When Ag2ZnPbTe4 [#121] is calculated with GGA-PBEsol, the average DOS within approximately ±0.2 eV of the Fermi level is 0.359 states/eV per atom, the modulus of rigidity (Hill average) is 11.63 GPa, the modulus of elasticity (Hill average) is 32.12 GPa, the elastic stiffness c11 is 54.99 GPa, the elastic stiffness c12 is 39.29 GPa and the elastic stiffness c13 is 40.60 GPa. We ran GGA-PBEsol on Ba4SSe3 [#47] and found that its theoretical E_gap is 1.86 eV. We ran HSE on Ga7NAs6 [I-4m2] and found that its theoretical E_gap is 0.89 eV. We ran HISS on Rb3AgMg4Sb4 [#107] and found that its effective mass of electrons is 0.37 m_0. When SrCaPt3Zn [R3m] is calculated with rMS-RPBEl, the cell volume per atom is 19.3 A^3/atom. When ScPtCuIn [#216] is calculated with GGA-PBEsol, the incompressibility is 136 GPa. We ran PET-OMAD-S (machine-learned potential) on Cu3Sc3SiSe8 [#81] and found that its cell volume per atom is 23.8 A^3/atom. We ran r²SCAN on Cr2RhAu5 [#139] and found that its lowest q = 0 optical phonon frequency ν_opt (minus sign if imaginary) is 60.86 cm-1. When CaMg2ZnBi2N6 [#1] is calculated with vdW-DF3-opt1 (remark: doubtful: the gap is so narrow that the bands may be inverted), the hole effective mass (harmonic mean over directions) is 0.962 m_0. When Zn2SnPbSb4 [I-4] (at 3 GPa) is calculated with optB86b-vdW, the average DOS within approximately ±0.2 eV of the Fermi level is 0.080 states/eV per atom. We ran optB86b-vdW on Ba2BiTaO6 [#12] (-2% axial strain in the [001] direction) and found that its theoretical E_gap is 2.46 eV. Experimentally, Ba2BiTaO6 (R-3) has a band gap of 3.2 eV (film, 40 nm, optical absorption). We ran HSE on Pb3Sn2SeTe4 [#166] and found that its theoretical E_gap is 0.67 eV. We ran r²SCAN on MoB4 (molybdenum tetraboride) [#194] and found that its cell volume per atom is 8.2 A^3/atom. We ran BEEF-vdW on Y2CBr2 [R-3m] (+3.6% shear strain between [11-20] and [0001]) and found that its lowest q = 0 optical phonon frequency ν_opt (minus sign if imaginary) is 72.93 cm-1. We ran r²SCAN+SOC on Y2ScZn3 [#123] and found that its cell volume per atom is 21.2 A^3/atom. When Co2AlGe [#123] (with the lattice vectors of Co2AlSi) is calculated with GGA-PBEsol, the average DOS within approximately ±0.2 eV of the Fermi level is 0.411 states/eV per atom, the average Fermi velocity is 4.251 10⁵ m/s, the spin polarization ratio near the Fermi energy is 14.51 % and the max. atomic spin moment m_s is 0.589 μ_B. When BaFCl [#187] is calculated with GGA-PBEsol (remark: doubtful: two programs disagree under PBEsol), the κ_lat ⊥ c at 300 K is 1.675 W/m-K. We ran HSE on LaAg5 [#191] and found that its elastic stiffness c33 is 120.8 GPa, its elastic stiffness c44 is 22.15 GPa, its ν (Hill average) is 0.351, its aggregate compressional wave velocity V_P is 3.498 km s⁻¹, its polycrystalline transverse sound velocity is 1.676 km s⁻¹ and its Debye temperature derived from elastic moduli is 201.1 K. We ran PET-MAD-S 1.6 (machine-learned potential) on Cd2Mg2SeS3 [#5] and found that its incompressibility is 56 GPa. When Pb2ZnO3 [#71] is calculated with r²SCAN, the formation energy is -1.08 eV per atom. When PdNiF6 [#148] (+2.25% shear deformation between [0001] and [11-20]) is calculated with r²SCAN+rVV10, the max. atomic spin moment m_s is 1.700 μ_B, the E_strained − E_unstrained is 1.099 meV/atom and the shear stress is 1.385 GPa. We ran vdW-DF3-opt2 on TiNi2 [#63] (uniaxial [010] strain of +2%, laterally clamped) and found that its theoretical E_gap is 0.00 eV. We ran PBEsol+SOC on InGa2AlAs4 [#156] (remark: doubtful: the gap is so narrow that the bands may be crossed or inverted) and found that its theoretical E_gap is 0.06 eV. We ran GGA-PBEsol on Zr2VC3 [#164] (with the lattice vectors of Ta2VC3) and found that its c-axis resistivity–mean free path product is 8.847 10⁻¹⁶ Ω m². When K2BaSnI6 [R3] is calculated with HSE, the cell volume per atom is 49.6 A^3/atom. When NaLiIn2Te4 [#82] is calculated with HISS, the theoretical E_gap is 2.47 eV. We ran r²SCAN on MnIrCoSi [#216] (at 12 GPa) and found that its lowest q = 0 optical phonon frequency ν_opt (minus sign if imaginary) is 225.4 cm-1. We ran GGA-PBEsol on Ta3W2 [#166] and found that its cell volume per atom is 16.8 A^3/atom. We ran GGA-PBEsol on NbWIrO9 [#156] and found that its formation energy is -1.68 eV per atom. When Ba2Ga2O5 [#74] is calculated with GGA-PBEsol, the crystal density is 6.402 g/cm³, the average nearest-neighbor distance ⟨d_NN⟩ is 2.073 Å, the a is 5.745 Å, the b-axis lattice constant is 15.26 Å, the lattice constant c is 5.849 Å and the mean radius of the first coordination shell around the gallium site is 1.984 Å. When Cd4ZnS2Se3 [#44] is calculated with r²SCAN, the effective mass of electrons is 0.12 m_0. We ran GGA-PBEsol on Al2Ir [C2/m] and found that its cell volume per atom is 14.4 A^3/atom.